Computed values

DFT-PBEsol predicts that Ga1 P2 Sc1 (R-3m, no. 166) has a ΔH<sub>f</sub> of -0.6 eV atom⁻¹.
WC predicts that O4 Ti1 V1 (P2<sub>1</sub>/c, no. 14) has a maximum site-projected spin moment of 0.703 Bohr magnetons.
PBE+U predicts that GeFe2O4 (I41/amd) has a lattice parameter a of 6.040 Å and a lattice parameter c of 8.510 Å.
CHGNet 0.3.0 (machine-learned potential) predicts that HfVO4 (I-4m2) (started as F222) has a mean atomic volume of 13 Å^3/atom.
DFT (r2SCAN) gives C1 O4 Si1 (C2, no. 5) (remark: doubtful) a harmonic average of the effective mass of holes over crystal directions of 4.051 m0.
DFT-PBE predicts that ordered HgS<sub>0.5</sub>Se<sub>0.5</sub> (P3m1, no. 156) has a Hill shear modulus of 14.13 GPa, a Young's modulus (Voigt–Reuss–Hill average) of 38.46 GPa, an elastic stiffness c11 of 65.76 GPa, an elastic stiffness c12 of 39.32 GPa, an elastic stiffness c13 of 31.43 GPa and an elastic stiffness c33 of 77.76 GPa.
DFT-PBEsol predicts that zinc-blende beryllium selenide (-2.4% uniaxial strain along [111]) has a mean atomic volume of 17 Å^3/atom.
DFT (LDA) gives SnSiC2 (P63mc) (+3% shear strain between [1-100] and [0001]) (remark: doubtful) a conduction-band effective mass of 0.32 m0.
MEAM (force field) gives Co1 Mn3 Ni4 (Cmmm, no. 65) (+0.8% biaxial strain in the (001) plane) (remark: doubtful: it relaxed to a cell whose proportions differ from the given one's by over 8%) a ΔE vs. the undeformed cell of 1.347 meV per atom and an average in-plane stress (σ<sub>xx</sub> + σ<sub>yy</sub>)/2 (tensile > 0) of 2.327 GPa.
MS2 gives WMoN2 (P3m1) a N(E) within ~0.2 eV of E<sub>F</sub> of 0.664 states/eV per atom.
optB88-vdW gives O9 Sr3 Ti2 Zr1 (P-3m1, no. 164) (+0.75% shear strain between [11-20] and [0001]) a harmonic average of the effective mass of holes over crystal directions of 1.207 m0.
DFT-PBEsol gives LaScO<sub>3</sub> (lanthanum scandate) (I4/mcm, no. 140) a lattice parameter a of 5.655 Å, a lattice parameter c of 8.108 Å, a mass density of 5.941 g/cm³, an average nearest-neighbor distance of 2.138 Å and a shortest interatomic distance involving Sc of 2.027 Å. When LaScO3 (perovskite, Pnma) is measured, the density is 5.786 g/cm³ (from unit-cell volume).
DFT-PBE predicts that Co2 Cu1 (P-3m1, no. 164) has a mean atomic volume of 11 Å^3/atom.
DFT-PBEsol predicts that FeGe<sub>2</sub> (iron digermanide) (Fmmm, no. 69) has a total magnetic moment per atom of 0.0 μ_B/atom.
PBE+U predicts that C2 Mn1 O6 Sr1 (R-3m, no. 166) has a total magnetic moment per atom of 0.0 μ_B/atom.
DFT-PBE predicts that anatase-type zirconia has a mean atomic volume of 15 Å^3/atom. Experimentally, ZrO2 (P21/c) has a volume of 11.72 Å³/atom (diffraction).
WC predicts that WPtO4 (Cmmm) has a N(E) within ~0.2 eV of E<sub>F</sub> of 0.381 states/eV per atom.
DFT-PBEsol predicts that Co1 Ti1 (P4/nmm, no. 129) has a mass density of 6.800 g/cm³, an average nearest-neighbor distance of 2.455 Å, a lattice parameter a of 3.006 Å, a lattice parameter c of 5.774 Å and an average Co-site bond length (9 nearest neighbors) of 2.551 Å.
PBE+D3 predicts that CaGe<sub>2</sub> (calcium digermanide) (I4/mmm, no. 139) has a N(E) within ~0.2 eV of E<sub>F</sub> of 0.413 states/eV per atom and an average Fermi velocity of 9.031 10⁵ m/s.
DFT-PBEsol predicts that Ca2TiMnO6 (Fm-3m) (remark: not the ground state) has a conduction-band effective mass of 0.51 m0.
MACE-MPA-0 (machine-learned potential) gives GaSb (gallium antimonide) (F-43m, no. 216) (on the lattice of InSb) a polycrystalline longitudinal sound velocity of 2.945 km/s, a transverse acoustic velocity v<sub>T</sub> in polycrystalline form of 2.040 km/s and an elastic Debye temperature θ<sub>D</sub> of 199.8 K. Experiment gives unstrained GaSb (F-43m) a longitudinal speed of sound of 4.3 km/s, a transverse speed of sound of 2.52 km/s and a Debye temperature of 266 K (referred to 0 K).
DFT-PBEsol predicts that Cd1 Mg1 O3 Zn1 (P-3m1, no. 164) (+1% biaxial strain in the (11-20) plane) has a ΔE vs. the undeformed cell of 1.549 meV per atom and an average in-plane stress (σ<sub>xx</sub> + σ<sub>yy</sub>)/2 (tensile > 0) of 2.670 GPa.
PET-OMAD-S+D3(BJ) (machine-learned potential) gives ordered CuGa<sub>0.5</sub>Al<sub>0.5</sub>S<sub>2</sub> (I-4, no. 82) a mean atomic volume of 18 Å^3/atom.
PW91 predicts that a two-dimensional (2D) nanosheet of ordered SnS<sub>0.5</sub>Se<sub>0.5</sub> has a calculated E<sub>g</sub> of 1.2 eV.
PBE0 gives zinc-blende Si<sub>0.5</sub>Ge<sub>0.5</sub> (+1% biaxial strain in the (001) plane, other dimensions held) a calculated E<sub>g</sub> of 1.7 eV. Experimentally, Si0.5Ge0.5 (alloy, amorphous) has an optical gap of 1.43 eV (film, hydrogenated a-Si,Ge:H, about 50 at.% Ge, magnetron sputtered, Tauc plot).
GFN1-xTB (tight binding) predicts that ordered Ge<sub>0.125</sub>Si<sub>0.875</sub> (R3m, no. 160) has a mean atomic volume of 22 Å^3/atom.
PBE+D3(BJ) gives Al2NP (Pmn21) a bulk elastic modulus of 117 GPa.
DFT-PBE predicts that Al1 Cu2 O4 Sc1 (P-3m1, no. 164) has a mean atomic volume of 12 Å^3/atom.
DFT-PBE predicts that Ni3 Pt1 Si4 (Pmc2<sub>1</sub>, no. 26) (+1.5% biaxial strain in the (001) plane) (remark: doubtful) has a ΔE vs. the undeformed cell of 3.838 meV per atom.
DFT (LDA) gives CsPbBr3 (Amm2) (remark: doubtful: it includes the strain energy of another functional's geometry) a ΔH<sub>f</sub> of -1.5 eV atom⁻¹.
WC predicts that NaLiClI (R3m) (at 0.5 GPa) has a calculated E<sub>g</sub> of 3.2 eV.
SCAN predicts that hcp Ag (P63/mmc) has a lowest q = 0 optical phonon frequency ν<sub>opt</sub> (minus sign if imaginary) of 69.61 cm⁻¹.